SnGe7C2 (space group I-4m2), +2% biaxial strain in the (100) plane, other dimensions held by DFT (r2SCAN) (remark: without LO-TO splitting) → ω_max(Γ) 494 1/cm
CaPdGeSi2 (space group I4mm) by PET-OMat-S (machine-learned potential) (remark: without LO-TO splitting) → ω_max(Γ) 310 1/cm
SrSbPO6 (space group P312) by DFT (PBEsol) (remark: without LO-TO splitting) → ω_max(Γ) 740 1/cm
BeCd2STe2 (space group P63mc) by DFT (PBEsol) (remark: without LO-TO splitting) → ω_max(Γ) 578 1/cm
ordered AlSnSe1.5S0.5 (space group Fmm2) by DFT (LDA) (remark: without LO-TO splitting) → ω_max(Γ) 443 1/cm
BaPtSnGe2 (space group I4mm) by DFT (PBEsol) (remark: without LO-TO splitting) → ω_max(Γ) 198 1/cm
B2 CoAl (space group Pm-3m) by HSEsol (remark: without LO-TO splitting) → ω_max(Γ) 350 1/cm
Ni2SnIn (space group P4/mmm) by optB88-vdW (remark: without LO-TO splitting) → ω_max(Γ) 180 1/cm
CaLaCoCu (space group Amm2) by hybrid DFT (HSE06) (remark: without LO-TO splitting) → ω_max(Γ) 183 1/cm
PtNiCu6 (space group P4/mmm) by MACE-MPA-0 (machine-learned potential) (remark: without LO-TO splitting) → ω_max(Γ) 234 1/cm
SrCu (space group R-3m) by DFT (r2SCAN) (remark: without LO-TO splitting) → ω_max(Γ) 174 1/cm
CuI (space group F-43m), using the CuAt cell parameters by SOGGA (remark: without LO-TO splitting) → ω_max(Γ) 107 1/cm; vs measured: unstrained CuI (F-43m): highest zone-centre phonon = 133 cm⁻¹ (single crystal, 80 K, Raman)
ordered Na0.5Rb0.5BiO2 (space group C2) by SevenNet-0 (machine-learned potential) (remark: without LO-TO splitting) → ω_max(Γ) 539 1/cm
A15 Nb3Rh, [110] axis strained uniaxially by +0.5% by DFT (r2SCAN) (remark: without LO-TO splitting) → ω_max(Γ) 300 1/cm
Mo3Cu2 (space group I4/mmm) by SevenNet-l3i5 (machine-learned potential) (remark: doubtful: it relaxed to a cell whose proportions differ from the given one's by over 8%; without LO-TO splitting) → ω_max(Γ) 218 1/cm
LaCu2Zn2 (space group I4/mmm), +3% biaxial strain in the (110) plane, other dimensions held by DFT (PBEsol) (remark: without LO-TO splitting) → ω_max(Γ) 174 1/cm